Computed values

Within Boltzmann equation in r2SCAN, MoN2 (P-6m2) is found to have a share of the lattice thermal conductivity that is tunnelling between modes at 300 K by the Boltzmann equation in r2SCAN of 0.01 %, a ratio of the lattice thermal conductivity in r2SCAN at 300 K in the best direction to that in the worst of 1.27, a lattice thermal conductivity in r2SCAN at 300 K in the worst direction of 143.19 W/(m K), a mean width of the phonons, as a share of their frequency, in r2SCAN at 300 K of 0.2 % and a mean lattice thermal conductivity at 300 K by the Boltzmann equation in r2SCAN of 155.85 W/(m K).
Within Boltzmann equation in r2SCAN, Zn3TeO6 (C2/c) is found to have a share of the lattice thermal conductivity that is tunnelling between modes at 300 K by the Boltzmann equation in r2SCAN of 29.10 % and a mean width of the phonons, as a share of their frequency, in r2SCAN at 300 K of 3.4 %.
Within Boltzmann equation in r2SCAN+rVV10, Pb2Bi2Te4S (P-3m1) is found to have a share of the lattice thermal conductivity that is tunnelling between modes at 300 K by the Boltzmann equation in r2SCAN of 19.00 %, a mean width of the phonons, as a share of their frequency, at 300 K by the Boltzmann equation in r2SCAN of 4.80 % and a mean lattice thermal conductivity at 300 K by the Boltzmann equation in r2SCAN of 0.90 W/(m K).
Within Boltzmann equation in r2SCAN, Cu2Al2Te3S (C2) is found to have a share of the lattice thermal conductivity that is tunnelling between modes at 300 K by the Boltzmann equation in r2SCAN of 0.87 %, a ratio of the best direction's lattice thermal conductivity to the worst's at 300 K by the Boltzmann equation in r2SCAN of 1.22, a lattice thermal conductivity in its worst direction at 300 K by the Boltzmann equation in r2SCAN of 6.26 W/(m K), a mean width of the phonons, as a share of their frequency, at 300 K by the Boltzmann equation in r2SCAN of 1.81 % and a mean lattice thermal conductivity in r2SCAN at 300 K of 6.95 W/(m K).
Within Boltzmann equation in r2SCAN, calcite-type GaBO3 (R-3c) is found to have a share of the lattice thermal conductivity that is tunnelling between modes at 300 K by the Boltzmann equation in r2SCAN of 2.10 %, a ratio of the best direction's lattice thermal conductivity to the worst's at 300 K by the Boltzmann equation in r2SCAN of 1.04, a lattice thermal conductivity in its worst direction at 300 K by the Boltzmann equation in r2SCAN of 16.91 W/(m K), a mean width of the phonons, as a share of their frequency, in r2SCAN at 300 K of 1.1 % and a mean lattice thermal conductivity at 300 K by the Boltzmann equation in r2SCAN of 17.11 W/(m K).
Within Boltzmann equation in r2SCAN, zircon-type YAsO4 is found to have a share of the lattice thermal conductivity that is tunnelling between modes at 300 K by the Boltzmann equation in r2SCAN of 3.33 %, a ratio of the best direction's lattice thermal conductivity to the worst's at 300 K by the Boltzmann equation in r2SCAN of 1.62, a lattice thermal conductivity in its worst direction at 300 K by the Boltzmann equation in r2SCAN of 11.10 W/(m K), a mean width of the phonons, as a share of their frequency, at 300 K by the Boltzmann equation in r2SCAN of 1.23 %, a mean lattice thermal conductivity at 300 K by the Boltzmann equation in r2SCAN of 13.39 W/(m K) and a mean lattice thermal conductivity in r2SCAN at 300 K in grains of 20 nm of 5.43 W/(m K).
La2CuInSe5 (Pnma) was studied in Boltzmann equation in r2SCAN, where its share of the lattice thermal conductivity that is tunnelling between modes at 300 K by the Boltzmann equation in r2SCAN equals 28.40 %, its ratio of the best direction's lattice thermal conductivity to the worst's at 300 K by the Boltzmann equation in r2SCAN equals 2.01, its lattice thermal conductivity in its worst direction at 300 K by the Boltzmann equation in r2SCAN equals 0.69 W/(m K), its mean width of the phonons, as a share of their frequency, at 300 K by the Boltzmann equation in r2SCAN equals 3.93 %, its mean lattice thermal conductivity at 300 K by the Boltzmann equation in r2SCAN equals 0.94 W/(m K) and its mean lattice thermal conductivity in r2SCAN at 300 K in grains of 20 nm equals 0.659 W/(m K).
Within Boltzmann equation in r2SCAN+rVV10, Zn2Sn2Sb3As (C2) is found to have a share of the lattice thermal conductivity that is tunnelling between modes at 300 K by the Boltzmann equation in r2SCAN of 0.81 %, a ratio of the best direction's lattice thermal conductivity to the worst's at 300 K by the Boltzmann equation in r2SCAN of 1.02, a lattice thermal conductivity in its worst direction at 300 K by the Boltzmann equation in r2SCAN of 10.87 W/(m K), a mean width of the phonons, as a share of their frequency, at 300 K by the Boltzmann equation in r2SCAN of 1.11 % and a mean lattice thermal conductivity in r2SCAN with dispersion forces at 300 K of 11.0 W/(m K).
ZnScGaO4 (R3m) was studied in Boltzmann equation in r2SCAN, where its share of the lattice thermal conductivity that is tunnelling between modes at 300 K by the Boltzmann equation in r2SCAN equals 1.84 %, its ratio of the best direction's lattice thermal conductivity to the worst's at 300 K by the Boltzmann equation in r2SCAN equals 1.71, its lattice thermal conductivity in r2SCAN at 300 K in the worst direction equals 9.90 W/(m K), its mean width of the phonons, as a share of their frequency, at 300 K by the Boltzmann equation in r2SCAN equals 1.94 % and its mean lattice thermal conductivity at 300 K by the Boltzmann equation in r2SCAN equals 14.60 W/(m K).
Within Boltzmann equation in r2SCAN, Ba6Mg11F34 (P-1) is found to have a share of the lattice thermal conductivity that is tunnelling between modes at 300 K by the Boltzmann equation in r2SCAN of 40.00 %, a ratio of the best direction's lattice thermal conductivity to the worst's at 300 K by the Boltzmann equation in r2SCAN of 1.16, a lattice thermal conductivity in its worst direction at 300 K by the Boltzmann equation in r2SCAN of 1.67 W/(m K), a mean width of the phonons, as a share of their frequency, at 300 K by the Boltzmann equation in r2SCAN of 3.40 % and a mean lattice thermal conductivity in r2SCAN at 300 K of 1.8 W/(m K).
Within Boltzmann equation in r2SCAN+rVV10, CsAgNpS3 (Cmcm) is found to have a share of the lattice thermal conductivity that is tunnelling between modes at 300 K by the Boltzmann equation in r2SCAN of 3.14 % and a mean width of the phonons, as a share of their frequency, at 300 K by the Boltzmann equation in r2SCAN of 1.62 %.
Within Boltzmann equation in r2SCAN+rVV10, MgCdSeS (P3m1) is found to have a share of the lattice thermal conductivity that is tunnelling between modes at 300 K by the Boltzmann equation in r2SCAN of 0.70 %, a ratio of the best direction's lattice thermal conductivity to the worst's at 300 K by the Boltzmann equation in r2SCAN of 1.47, a lattice thermal conductivity in its worst direction at 300 K by the Boltzmann equation in r2SCAN of 6.87 W/(m K), a mean width of the phonons, as a share of their frequency, at 300 K by the Boltzmann equation in r2SCAN of 1.47 %, a mean lattice thermal conductivity at 300 K by the Boltzmann equation in r2SCAN of 9.01 W/(m K) and a mean lattice thermal conductivity in r2SCAN with dispersion forces at 300 K in grains of 20 nm of 3.18 W/(m K).
Within Boltzmann equation in r2SCAN+rVV10, MgGa2PbAs4 (I-42m) is found to have a share of the lattice thermal conductivity that is tunnelling between modes at 300 K by the Boltzmann equation in r2SCAN of 0.98 %, a ratio of the best direction's lattice thermal conductivity to the worst's at 300 K by the Boltzmann equation in r2SCAN of 1.15, a lattice thermal conductivity in its worst direction at 300 K by the Boltzmann equation in r2SCAN of 9.25 W/(m K), a mean width of the phonons, as a share of their frequency, at 300 K by the Boltzmann equation in r2SCAN of 0.77 % and a mean lattice thermal conductivity in r2SCAN with dispersion forces at 300 K of 10.2 W/(m K).
Within Boltzmann equation in r2SCAN, CsAcNb2O7 (P4/mmm) is found to have a share of the lattice thermal conductivity that is tunnelling between modes at 300 K by the Boltzmann equation in r2SCAN of 13.78 %, a ratio of the lattice thermal conductivity in r2SCAN at 300 K in the best direction to that in the worst of 4.34, a lattice thermal conductivity in r2SCAN at 300 K in the worst direction of 0.91 W/(m K), a mean width of the phonons, as a share of their frequency, in r2SCAN at 300 K of 4.9 % and a mean lattice thermal conductivity at 300 K by the Boltzmann equation in r2SCAN of 2.94 W/(m K).
Na2CuP (Cmcm) was studied in Boltzmann equation in r2SCAN, where its share of the lattice thermal conductivity that is tunnelling between modes at 300 K by the Boltzmann equation in r2SCAN equals 7.13 %, its ratio of the best direction's lattice thermal conductivity to the worst's at 300 K by the Boltzmann equation in r2SCAN equals 1.60, its lattice thermal conductivity in its worst direction at 300 K by the Boltzmann equation in r2SCAN equals 2.47 W/(m K), its mean width of the phonons, as a share of their frequency, at 300 K by the Boltzmann equation in r2SCAN equals 2.57 % and its mean lattice thermal conductivity in r2SCAN at 300 K equals 3.05 W/(m K).
Within Boltzmann equation in r2SCAN, CdInSbTe (R3m) is found to have a share of the lattice thermal conductivity that is tunnelling between modes at 300 K by the Boltzmann equation in r2SCAN of 0.86 %, a ratio of the lattice thermal conductivity in r2SCAN at 300 K in the best direction to that in the worst of 1.05, a lattice thermal conductivity in r2SCAN at 300 K in the worst direction of 5.80 W/(m K), a mean width of the phonons, as a share of their frequency, in r2SCAN at 300 K of 1.6 % and a mean lattice thermal conductivity at 300 K by the Boltzmann equation in r2SCAN of 5.98 W/(m K).
Within Boltzmann equation in r2SCAN+rVV10, Cd4SiSe6 (Cc) is found to have a share of the lattice thermal conductivity that is tunnelling between modes at 300 K by the Boltzmann equation in r2SCAN of 14.50 %, a ratio of the lattice thermal conductivity in r2SCAN with dispersion forces at 300 K in the best direction to that in the worst of 1.31, a lattice thermal conductivity in r2SCAN with dispersion forces at 300 K in the worst direction of 0.83 W/(m K), a mean width of the phonons, as a share of their frequency, in r2SCAN with dispersion forces at 300 K of 3.0 % and a mean lattice thermal conductivity at 300 K by the Boltzmann equation in r2SCAN of 0.96 W/(m K).
GeMoO4 (I4_1md) was studied in Boltzmann equation in r2SCAN, where its share of the lattice thermal conductivity that is tunnelling between modes at 300 K by the Boltzmann equation in r2SCAN equals 2.38 % and its mean width of the phonons, as a share of their frequency, at 300 K by the Boltzmann equation in r2SCAN equals 1.15 %.
Within Boltzmann equation in r2SCAN, perovskite LaTmO3 is found to have a share of the lattice thermal conductivity that is tunnelling between modes at 300 K by the Boltzmann equation in r2SCAN of 16.98 %, a ratio of the best direction's lattice thermal conductivity to the worst's at 300 K by the Boltzmann equation in r2SCAN of 1.01, a lattice thermal conductivity in its worst direction at 300 K by the Boltzmann equation in r2SCAN of 2.76 W/(m K), a mean width of the phonons, as a share of their frequency, at 300 K by the Boltzmann equation in r2SCAN of 4.29 % and a mean lattice thermal conductivity in r2SCAN at 300 K of 2.77 W/(m K).
EuB2S4 (P2_1/c) was studied in Boltzmann equation in r2SCAN, where its share of the lattice thermal conductivity that is tunnelling between modes at 300 K by the Boltzmann equation in r2SCAN equals 11.33 % and its mean width of the phonons, as a share of their frequency, at 300 K by the Boltzmann equation in r2SCAN equals 1.59 %.
27R-SiC (R3m) was studied in Boltzmann equation in r2SCAN, where its share of the lattice thermal conductivity that is tunnelling between modes at 300 K by the Boltzmann equation in r2SCAN equals 0.00 %, its ratio of the best direction's lattice thermal conductivity to the worst's at 300 K by the Boltzmann equation in r2SCAN equals 1.32, its lattice thermal conductivity in its worst direction at 300 K by the Boltzmann equation in r2SCAN equals 302.85 W/(m K), its mean width of the phonons, as a share of their frequency, at 300 K by the Boltzmann equation in r2SCAN equals 0.10 % and its mean lattice thermal conductivity in r2SCAN at 300 K equals 366.86 W/(m K). As measured, SiC (phase not stated) has a thermal conductivity of 5 W/(cm K).
SrSiN2 (P2_1/c) was studied in Boltzmann equation in r2SCAN, where its share of the lattice thermal conductivity that is tunnelling between modes at 300 K by the Boltzmann equation in r2SCAN equals 8.60 %, its ratio of the best direction's lattice thermal conductivity to the worst's at 300 K by the Boltzmann equation in r2SCAN equals 1.79, its lattice thermal conductivity in its worst direction at 300 K by the Boltzmann equation in r2SCAN equals 3.03 W/(m K), its mean width of the phonons, as a share of their frequency, at 300 K by the Boltzmann equation in r2SCAN equals 1.97 % and its mean lattice thermal conductivity in r2SCAN at 300 K equals 4.31 W/(m K).
MgO was studied in Boltzmann equation in r2SCAN, where its share of the lattice thermal conductivity that is tunnelling between modes at 300 K by the Boltzmann equation in r2SCAN equals 0.40 %, its ratio of the best direction's lattice thermal conductivity to the worst's at 300 K by the Boltzmann equation in r2SCAN equals 1.00, its lattice thermal conductivity in its worst direction at 300 K by the Boltzmann equation in r2SCAN equals 58.11 W/(m K), its mean width of the phonons, as a share of their frequency, at 300 K by the Boltzmann equation in r2SCAN equals 0.72 % and its mean lattice thermal conductivity in r2SCAN at 300 K equals 58.11 W/(m K). Experimentally, it has a thermal conductivity of 37 W/(m K) (magnesia, 298 K).
Within Boltzmann equation in r2SCAN+rVV10, MgBeGe2As4 (I-4) is found to have a share of the lattice thermal conductivity that is tunnelling between modes at 300 K by the Boltzmann equation in r2SCAN of 0.23 %, a ratio of the best direction's lattice thermal conductivity to the worst's at 300 K by the Boltzmann equation in r2SCAN of 1.08, a lattice thermal conductivity in its worst direction at 300 K by the Boltzmann equation in r2SCAN of 22.54 W/(m K), a mean width of the phonons, as a share of their frequency, at 300 K by the Boltzmann equation in r2SCAN of 0.57 % and a mean lattice thermal conductivity in r2SCAN with dispersion forces at 300 K of 23.7 W/(m K).
Within Boltzmann equation in r2SCAN, Hf2ZrN4 (Cmcm) is found to have a share of the lattice thermal conductivity that is tunnelling between modes at 300 K by the Boltzmann equation in r2SCAN of 3.86 %, a ratio of the best direction's lattice thermal conductivity to the worst's at 300 K by the Boltzmann equation in r2SCAN of 2.39, a lattice thermal conductivity in its worst direction at 300 K by the Boltzmann equation in r2SCAN of 8.22 W/(m K), a mean width of the phonons, as a share of their frequency, at 300 K by the Boltzmann equation in r2SCAN of 1.66 % and a mean lattice thermal conductivity in r2SCAN at 300 K of 12.5 W/(m K).
Within Boltzmann equation in r2SCAN, Rb2Pb2Pt2O7 (P-1) is found to have a share of the lattice thermal conductivity that is tunnelling between modes at 300 K by the Boltzmann equation in r2SCAN of 13.14 %, a ratio of the lattice thermal conductivity in r2SCAN at 300 K in the best direction to that in the worst of 4.47, a lattice thermal conductivity in r2SCAN at 300 K in the worst direction of 0.94 W/(m K), a mean width of the phonons, as a share of their frequency, in r2SCAN at 300 K of 2.0 % and a mean lattice thermal conductivity at 300 K by the Boltzmann equation in r2SCAN of 2.10 W/(m K).
Within Boltzmann equation in r2SCAN, ZrNiSn half-Heusler is found to have a share of the lattice thermal conductivity that is tunnelling between modes at 300 K by the Boltzmann equation in r2SCAN of 0.68 %, a ratio of the best direction's lattice thermal conductivity to the worst's at 300 K by the Boltzmann equation in r2SCAN of 1.00, a lattice thermal conductivity in its worst direction at 300 K by the Boltzmann equation in r2SCAN of 17.89 W/(m K), a mean width of the phonons, as a share of their frequency, at 300 K by the Boltzmann equation in r2SCAN of 0.53 %, a mean lattice thermal conductivity at 300 K by the Boltzmann equation in r2SCAN of 17.89 W/(m K) and a mean lattice thermal conductivity in r2SCAN at 300 K in grains of 20 nm of 6.09 W/(m K). Measurements on it find a thermal conductivity of 11.4 W/(m K) (295 K, quoted from Shen et al.).
Within Boltzmann equation in r2SCAN+rVV10, Ba3ThSe7 (Imm2) is found to have a share of the lattice thermal conductivity that is tunnelling between modes at 300 K by the Boltzmann equation in r2SCAN of 8.38 %, a ratio of the best direction's lattice thermal conductivity to the worst's at 300 K by the Boltzmann equation in r2SCAN of 1.34, a lattice thermal conductivity in its worst direction at 300 K by the Boltzmann equation in r2SCAN of 1.32 W/(m K), a mean width of the phonons, as a share of their frequency, at 300 K by the Boltzmann equation in r2SCAN of 1.88 % and a mean lattice thermal conductivity at 300 K by the Boltzmann equation in r2SCAN of 1.50 W/(m K).
beta-Ca2SiO4 was studied in Boltzmann equation in r2SCAN, where its share of the lattice thermal conductivity that is tunnelling between modes at 300 K by the Boltzmann equation in r2SCAN equals 23.58 %, its ratio of the best direction's lattice thermal conductivity to the worst's at 300 K by the Boltzmann equation in r2SCAN equals 1.31, its lattice thermal conductivity in its worst direction at 300 K by the Boltzmann equation in r2SCAN equals 2.60 W/(m K), its mean width of the phonons, as a share of their frequency, at 300 K by the Boltzmann equation in r2SCAN equals 2.73 % and its mean lattice thermal conductivity in r2SCAN at 300 K equals 2.89 W/(m K).
Within Boltzmann equation in r2SCAN, MgZn3Te4 (I-42m) is found to have a share of the lattice thermal conductivity that is tunnelling between modes at 300 K by the Boltzmann equation in r2SCAN of 0.86 %, a ratio of the best direction's lattice thermal conductivity to the worst's at 300 K by the Boltzmann equation in r2SCAN of 1.06, a lattice thermal conductivity in its worst direction at 300 K by the Boltzmann equation in r2SCAN of 11.96 W/(m K), a mean width of the phonons, as a share of their frequency, at 300 K by the Boltzmann equation in r2SCAN of 0.99 % and a mean lattice thermal conductivity in r2SCAN at 300 K of 12.45 W/(m K).
YBi3S6 (P2_1/m) was studied in Boltzmann equation in r2SCAN+rVV10, where its share of the lattice thermal conductivity that is tunnelling between modes at 300 K by the Boltzmann equation in r2SCAN equals 15.71 %, its ratio of the best direction's lattice thermal conductivity to the worst's at 300 K by the Boltzmann equation in r2SCAN equals 3.25, its lattice thermal conductivity in its worst direction at 300 K by the Boltzmann equation in r2SCAN equals 0.85 W/(m K), its mean width of the phonons, as a share of their frequency, at 300 K by the Boltzmann equation in r2SCAN equals 3.14 % and its mean lattice thermal conductivity in r2SCAN with dispersion forces at 300 K equals 1.61 W/(m K).
Within Boltzmann equation in r2SCAN+rVV10, SnTe (Pnma) is found to have a share of the lattice thermal conductivity that is tunnelling between modes at 300 K by the Boltzmann equation in r2SCAN of 4.00 %, a ratio of the lattice thermal conductivity in r2SCAN with dispersion forces at 300 K in the best direction to that in the worst of 3.1, a lattice thermal conductivity in its worst direction at 300 K by the Boltzmann equation in r2SCAN of 0.68 W/(m K), a mean width of the phonons, as a share of their frequency, in r2SCAN with dispersion forces at 300 K of 1.9 % and a mean lattice thermal conductivity at 300 K by the Boltzmann equation in r2SCAN of 1.37 W/(m K). Experimentally, SnTe (Fm-3m) has a thermal conductivity of 9.1 W/(m K) (300 K).